{"compound": "MoO2 (molybdenum dioxide)", "space_group": "Pnma, orthorhombic", "method": "r²SCAN", "average volume per atom [Å³/atom]": 10.8, "observed": "MoO2 (P21/c): volume = 10.83 Å³/atom (diffraction)"}
{"compound": "Sc3Zn2Al6Ge", "space_group": "Pmmm", "method": "GGA-PBEsol", "average volume per atom [Å³/atom]": 16.5}
{"compound": "CaPbSe2", "space_group": "R-3m", "method": "r²SCAN+rVV10", "average volume per atom [Å³/atom]": 27.6}
{"compound": "Tl3InSe4", "space_group": "I-42m, tetragonal", "method": "r²SCAN+rVV10", "average volume per atom [Å³/atom]": 28.1}
{"compound": "CaYZnGaAs2O2", "space_group": "R3m, rhombohedral", "method": "r²SCAN+rVV10", "average volume per atom [Å³/atom]": 18.2}
{"compound": "LiAlGe2Si5As2", "space_group": "C2/m, monoclinic", "method": "r²SCAN", "average volume per atom [Å³/atom]": 21.4}
{"compound": "CuSiO3 (copper metasilicate)", "space_group": "Pmma, orthorhombic", "method": "r²SCAN+U", "average volume per atom [Å³/atom]": 11.6, "observed": "CuSiO3 (R-3): volume = 15.50 Å³/atom (diffraction)"}
{"compound": "Sr4Hf3O10", "space_group": "I4/mmm, tetragonal", "method": "r²SCAN+rVV10", "average volume per atom [Å³/atom]": 14.4}
{"compound": "Zr2Te3", "space_group": "P63/mmc, hexagonal", "method": "vdW-DF-cx", "average volume per atom [Å³/atom]": 26.5}
{"compound": "HfTiNb4O8N4", "space_group": "P21, monoclinic", "method": "HSE", "average volume per atom [Å³/atom]": 10.6}
{"compound": "Ga4GeS4", "space_group": "I-4", "method": "r²SCAN+rVV10", "average volume per atom [Å³/atom]": 21.8}
{"compound": "Cu2SiTe3", "space_group": "P42/mnm, tetragonal", "method": "HSE", "average volume per atom [Å³/atom]": 27.7}
{"compound": "Li5Ge3Sb", "space_group": "Amm2, orthorhombic", "method": "GGA-PBEsol", "average volume per atom [Å³/atom]": 17.1}
{"compound": "1T-niobium disulfide", "method": "rev-vdW-DF2", "average volume per atom [Å³/atom]": 19.0}
{"compound": "SrNb2O4", "space_group": "Pbcm, orthorhombic", "method": "HSE", "average volume per atom [Å³/atom]": 13.2}
{"compound": "BaCdZnP2", "space_group": "P3m1, trigonal", "method": "r²SCAN", "average volume per atom [Å³/atom]": 24.1}